Simulation summary

formula  space group  system  theory  remark  result  measured
IrAl  Pm-3m  on the lattice of NiAl  GGA-PBE  -  elastic constant C44 202.0 GPa; ν_VRH 0.327; longitudinal acoustic velocity (polycrystalline average) 6.312 km s⁻¹; speed of sound (shear waves, polycrystal) 3.201 km s⁻¹; θ_D from the mean sound velocity 464.8 K  -
CoHgPb₄  I422, No. 97  -  SevenNet-0 (machine-learned potential)  -  elastic constant C44 3.33 GPa; ν_VRH 0.442; longitudinal acoustic velocity (polycrystalline average) 2.214 km s⁻¹; speed of sound (shear waves, polycrystal) 0.715 km s⁻¹; θ_D from the mean sound velocity 81.89 K  -
C₆Si₅Sn  P31m, No. 157  -  PET-OMAD-S+D3(BJ) (machine-learned potential)  -  elastic constant C44 132.0 GPa; ν_VRH 0.192; Vickers hardness (empirical model) 23.97 GPa; longitudinal acoustic velocity (polycrystalline average) 9.972 km s⁻¹; speed of sound (shear waves, polycrystal) 6.155 km s⁻¹; θ_D from the mean sound velocity 910.6 K  -
B2AsSb  P-4m2  -  MACE-MPA-0 (machine-learned potential)  -  elastic constant C44 72.74 GPa; ν_VRH 0.310; Vickers hardness (empirical model) 8.468 GPa; longitudinal acoustic velocity (polycrystalline average) 6.001 km s⁻¹; speed of sound (shear waves, polycrystal) 3.147 km s⁻¹; θ_D from the mean sound velocity 415.9 K  -
Co₂H₂Th  P6/mmm, No. 191  -  SevenNet-0 (machine-learned potential)  -  elastic constant C44 18.43 GPa; ν_VRH 0.418; longitudinal acoustic velocity (polycrystalline average) 4.012 km s⁻¹; speed of sound (shear waves, polycrystal) 1.508 km s⁻¹; θ_D from the mean sound velocity 224.6 K  -
NbSiC2  P63mc  -  PET-OMAD-S (machine-learned potential)  -  elastic constant C44 47.56 GPa  -
NiCuSn3  P3m1  -  PET-OMat-S (machine-learned potential)  -  elastic constant C44 4.02 GPa; ν_VRH 0.432; longitudinal acoustic velocity (polycrystalline average) 3.151 km s⁻¹; speed of sound (shear waves, polycrystal) 1.091 km s⁻¹; θ_D from the mean sound velocity 134.6 K  -
Mg₂S₆VZr  R3, No. 146  -  PET-OMat-S (machine-learned potential)  -  elastic constant C44 24.55 GPa; ν_VRH 0.331; longitudinal acoustic velocity (polycrystalline average) 5.805 km s⁻¹; speed of sound (shear waves, polycrystal) 2.921 km s⁻¹; θ_D from the mean sound velocity 359.5 K  -
Zn₃Zr  Pm3̄m, No. 221  -  GGA-PBEsol  -  elastic constant C44 78.88 GPa; ν_VRH 0.295; longitudinal acoustic velocity (polycrystalline average) 4.907 km s⁻¹; speed of sound (shear waves, polycrystal) 2.646 km s⁻¹; θ_D from the mean sound velocity 348.3 K  -
ScIrSb  P-62m  -  PET-MAD-S 1.6 (machine-learned potential)  -  elastic constant C44 33.53 GPa; ν_VRH 0.365; longitudinal acoustic velocity (polycrystalline average) 4.243 km s⁻¹; speed of sound (shear waves, polycrystal) 1.956 km s⁻¹; θ_D from the mean sound velocity 246.0 K  -
ZrGeO4  P-421m  -  SevenNet-l3i5 (machine-learned potential)  -  elastic constant C44 94.30 GPa; ν_VRH 0.289; longitudinal acoustic velocity (polycrystalline average) 7.656 km s⁻¹; speed of sound (shear waves, polycrystal) 4.173 km s⁻¹; θ_D from the mean sound velocity 613.8 K  -
GePd₄Ti  P6̄m2, No. 187  -  SevenNet-l3i5 (machine-learned potential)  -  elastic constant C44 16.39 GPa  -
AlB2-type vanadium diboride  P6/mmm, No. 191  -  PET-OMat-S (machine-learned potential)  -  elastic constant C44 210.9 GPa; ν_VRH 0.170; longitudinal acoustic velocity (polycrystalline average) 10.70 km s⁻¹; speed of sound (shear waves, polycrystal) 6.748 km s⁻¹; θ_D from the mean sound velocity 1112 K  Debye temperature 693 K (calorimetric, low temperature, acoustic modes only convention, low-temperature heat capacity)
BaCdGa₂Pd  P4/nmm, No. 129  -  MACE-MPA-0 (machine-learned potential)  -  elastic constant C44 23.57 GPa  -
tellurium  P3₁21, No. 152  -  DFT-LDA  -  elastic constant C44 49.14 GPa; ν_VRH 0.240; longitudinal acoustic velocity (polycrystalline average) 3.336 km s⁻¹; speed of sound (shear waves, polycrystal) 1.952 km s⁻¹; θ_D from the mean sound velocity 202.7 K  C44 32.7 GPa (single crystal), Poisson's ratio 0.33 (hexagonal), longitudinal speed of sound 2610 m/s, transverse speed of sound 1.41 km/s (polycrystal, 98% dense, ultrasonic pulse-echo), Debye temperature 153 K (low-temperature value)
wurtzite zinc sulphide  P6₃mc, No. 186  -  SevenNet-0 (machine-learned potential)  -  elastic constant C44 26.81 GPa; ν_VRH 0.309; longitudinal acoustic velocity (polycrystalline average) 5.261 km s⁻¹; speed of sound (shear waves, polycrystal) 2.764 km s⁻¹; θ_D from the mean sound velocity 337.6 K  C44 28.6 GPa, Poisson's ratio 0.31 (single crystal); ZnS (phase not stated): Debye temperature 315 K (calorimetric, limit T to 0 K); ZnS (sphalerite, F-43m): longitudinal speed of sound 5.38 km/s (isotropic polycrystalline average), transverse speed of sound 2.56 km/s (mean value for mineral)
Br₆Cs₂HgIn  P4/mmm, No. 123  -  SevenNet-l3i5 (machine-learned potential)  -  elastic constant C44 6.10 GPa  -
Mg2SeS  P-4m2  -  PET-MAD-S 1.6+D3(BJ) (machine-learned potential)  -  elastic constant C44 27.66 GPa; ν_VRH 0.342; longitudinal acoustic velocity (polycrystalline average) 5.343 km s⁻¹; speed of sound (shear waves, polycrystal) 2.616 km s⁻¹; θ_D from the mean sound velocity 302.9 K  -
Sc4GaN5  I4/mmm  -  SevenNet-l3i5 (machine-learned potential)  -  elastic constant C44 136.8 GPa; ν_VRH 0.238; longitudinal acoustic velocity (polycrystalline average) 8.819 km s⁻¹; speed of sound (shear waves, polycrystal) 5.172 km s⁻¹; θ_D from the mean sound velocity 761.7 K  -
Zn4TeSe3  P-43m  -  PBEsol+D3  -  elastic constant C44 30.90 GPa; ν_VRH 0.353; longitudinal acoustic velocity (polycrystalline average) 4.229 km s⁻¹; speed of sound (shear waves, polycrystal) 2.015 km s⁻¹; θ_D from the mean sound velocity 235.2 K  -
BBaF₂O₃Sc  P6̄2c, No. 190  -  SevenNet-0 (machine-learned potential)  -  elastic constant C44 27.60 GPa  -
AlCInO  P6₃mc, No. 186  -  MACE-MPA-0 (machine-learned potential)  -  elastic constant C44 44.79 GPa; ν_VRH 0.320; longitudinal acoustic velocity (polycrystalline average) 6.795 km s⁻¹; speed of sound (shear waves, polycrystal) 3.496 km s⁻¹; θ_D from the mean sound velocity 495.3 K  -
AgAl₂PtRu₂  P4mm, No. 99  -  SevenNet-0 (machine-learned potential)  doubtful: it relaxed to a cell whose proportions differ from the given one's by over 8%  elastic constant C44 63.77 GPa; ν_VRH 0.401; longitudinal acoustic velocity (polycrystalline average) 4.934 km s⁻¹; speed of sound (shear waves, polycrystal) 2.008 km s⁻¹; θ_D from the mean sound velocity 276.2 K  -
wurtzite InN  P63mc  -  GFN1-xTB (tight binding)  -  elastic constant C44 22.83 GPa; ν_VRH 0.335; Vickers hardness (empirical model) 4.312 GPa; longitudinal acoustic velocity (polycrystalline average) 4.326 km s⁻¹; speed of sound (shear waves, polycrystal) 2.156 km s⁻¹; θ_D from the mean sound velocity 277.9 K  nanoindentation hardness 8.8 GPa (295 K, nanoindentation on the basal faces), Debye temperature 660 K (calorimetric, fit over narrow temperature range, heat capacity Debye fit); InN (P63mc): C44 55 GPa (film, grazing-incidence inelastic x-ray scattering)
CuAu-ordered Ga₀.₅Al₀.₅N  -  -  PET-MAD-S 1.6 (machine-learned potential)  -  elastic constant C44 174.2 GPa; ν_VRH 0.246; Vickers hardness (empirical model) 18.34 GPa; longitudinal acoustic velocity (polycrystalline average) 8.710 km s⁻¹; speed of sound (shear waves, polycrystal) 5.057 km s⁻¹; θ_D from the mean sound velocity 753.4 K  -
K2TaVO6  P4/mmm  -  PET-MAD-S 1.6 (machine-learned potential)  -  elastic constant C44 113.0 GPa; ν_VRH 0.218; longitudinal acoustic velocity (polycrystalline average) 7.964 km s⁻¹; speed of sound (shear waves, polycrystal) 4.780 km s⁻¹; θ_D from the mean sound velocity 689.7 K  -
IrNiSi₂V₂  R3m, No. 160  -  PET-OMat-S (machine-learned potential)  -  elastic constant C44 71.01 GPa; ν_VRH 0.306; longitudinal acoustic velocity (polycrystalline average) 6.047 km s⁻¹; speed of sound (shear waves, polycrystal) 3.199 km s⁻¹; θ_D from the mean sound velocity 433.6 K  -
AsNiSc  F4̄3m, No. 216  -  GGA-PBEsol  -  elastic constant C44 77.86 GPa; ν_VRH 0.258; longitudinal acoustic velocity (polycrystalline average) 6.067 km s⁻¹; speed of sound (shear waves, polycrystal) 3.465 km s⁻¹; θ_D from the mean sound velocity 455.6 K  -
B₂C₂Cd₃Pb₃  P6̄m2, No. 187  -  PET-OMAD-S (machine-learned potential)  -  elastic constant C44 22.49 GPa; ν_VRH 0.352; longitudinal acoustic velocity (polycrystalline average) 3.421 km s⁻¹; speed of sound (shear waves, polycrystal) 1.635 km s⁻¹; θ_D from the mean sound velocity 204.7 K  -
alpha-titanium  P6₃/mmc, No. 194  -  PET-OMAD-S (machine-learned potential)  -  elastic constant C44 41.94 GPa; ν_VRH 0.309; longitudinal acoustic velocity (polycrystalline average) 6.020 km s⁻¹; speed of sound (shear waves, polycrystal) 3.167 km s⁻¹; θ_D from the mean sound velocity 412.5 K  C44 46.7 GPa (single crystal, 300 K), Poisson's ratio 0.33 (α (hcp), 293 K), longitudinal speed of sound 6.05 km/s (iodide titanium crystal bar), transverse speed of sound 3.12 km/s, Debye temperature 420 K (hcp, determined near 4 K)
ordered Sc₀.₅In₀.₅N  P4/mmm, No. 123  -  PET-OMat-S (machine-learned potential)  -  elastic constant C44 121.2 GPa; ν_VRH 0.240; longitudinal acoustic velocity (polycrystalline average) 7.173 km s⁻¹; speed of sound (shear waves, polycrystal) 4.193 km s⁻¹; θ_D from the mean sound velocity 599.3 K  -
Hf3Si3N8  P-6  -  PET-OMAD-S (machine-learned potential)  -  elastic constant C44 50.02 GPa; ν_VRH 0.349; longitudinal acoustic velocity (polycrystalline average) 5.800 km s⁻¹; speed of sound (shear waves, polycrystal) 2.793 km s⁻¹; θ_D from the mean sound velocity 393.7 K  -